DFT results

Measurements on PbS (Fm-3m) find a shear modulus of 32.6 GPa (galena, 293 K), a Young's modulus of 70.2 GPa (300 K, ultrasonic pulse-echo), a C11 of 127 GPa (galena, single crystal, 298 K), a C12 of 29.8 GPa (300 K), a C44 of 24.8 GPa (cubic) and a Poisson's ratio of 0.28 (galena, isotropic mean value for mineral). According to PET-OMAD-S (machine-learned potential), galena (PbS) (Fm-3m) has a shear modulus (Hill average) of 25.23 GPa, a Young's modulus (Hill average) of 65.37 GPa, an elastic constant C11 of 136.2 GPa, an elastic constant C12 of 11.69 GPa, an elastic constant C44 of 12.34 GPa and a Poisson's ratio (Hill average) of 0.295. When ZnS (P63mc) is measured, the shear modulus is 33.3 GPa (single crystal), the Young's modulus is 87.3 GPa (single crystal), the C11 is 124 GPa (wurtzite (2H), single crystal, 298 K), the C12 is 66.3 GPa and the C13 is 45 GPa (wurtzite (2H), single crystal, 298 K). According to PBEsol, wurtzite zinc sulfide (P63mc) has a shear modulus (Hill average) of 33.88 GPa, a Young's modulus (Hill average) of 88.99 GPa, an elastic constant C11 of 127.0 GPa, an elastic constant C12 of 60.72 GPa and an elastic constant C13 of 47.21 GPa. As measured, unstrained ScAl3 (L1_2, Pm-3m) has a shear modulus of 68 GPa (298 K), a Young's modulus of 166 GPa (298 K) and a Poisson's ratio of 0.22 (298 K). At the PET-OMat-S (machine-learned potential) level, ScAl3 (Pm-3m) (on the lattice of RhAl3) shows a shear modulus (Hill average) of 105.1 GPa, a Young's modulus (Hill average) of 259.8 GPa, an elastic constant C11 of 279.8 GPa, an elastic constant C12 of 106.2 GPa, an elastic constant C44 of 119.4 GPa and a Poisson's ratio (Hill average) of 0.236. As measured, NaF (Fm-3m) has a shear modulus of 31.4 GPa, a Young's modulus of 77 GPa (cubic, polycrystal, 293 K), a C11 of 97 GPa, a C12 of 24.3 GPa (295 K) and a C44 of 28 GPa (single crystal, 298 K, adiabatic). According to PET-OMAD-S (machine-learned potential), B1 sodium fluoride has a shear modulus (Hill average) of 31.29 GPa, a Young's modulus (Hill average) of 76.53 GPa, an elastic constant C11 of 97.92 GPa, an elastic constant C12 of 20.10 GPa, an elastic constant C44 of 27.04 GPa and a highest zone-centre vibration of the computed cell of 275.3 cm⁻¹.